compound; space group; case; observed; theory; remark; result
CaPb2Zr3O9; Amm2; -1% uniaxial strain along [010]; -; DFT (PBEsol); -; "lattice constant a 12.33 Å; lattice constant b 5.760 Å; lattice constant c 6.026 Å; density 6.768 g/cm³; mean distance to the nearest neighbour 2.081 Å; shortest distance from Pb to its first shell of neighbours 2.340 Å"
Pt4Ni4Pd3Si5; Pm; -; -; DFT (r2SCAN); -; computed band gap 0.00 eV
PtIr3Si4; P4mm; -; -; DFT (PBEsol); doubtful: it includes the strain energy of another functional's geometry; formation energy -0.53 eV per atom
lanthanum niobium sulfide (LaNbS4); Cm, monoclinic; -; -; PBE+D3(BJ); -; "shortest distance from Nb to its first shell of neighbours 2.400 Å; longest distance from Nb to its first shell of neighbours 2.579 Å"
lithium silver chloride (Li2AgCl3); Immm, orthorhombic; +1.6% biaxial strain in the (100) plane; -; DFT (PBEsol); -; electron effective mass 0.42 electron masses
ordered InSe0.75S0.25; P3m1, trigonal; -; -; DFT (LDA); without LO-TO splitting; highest zone-center phonon 269 cm⁻¹
K-Au-Bi compound K3Au3Bi2; P-6m2, hexagonal; -; -; PET-OMat-S (machine-learned potential); -; formation energy -0.06 eV per atom
B20 RuGe; -; at 4 GPa; RuGe (P213) at ambient pressure: melting point 1778 K (differential thermal analysis); DFT (r2SCAN); -; melting point 1749 K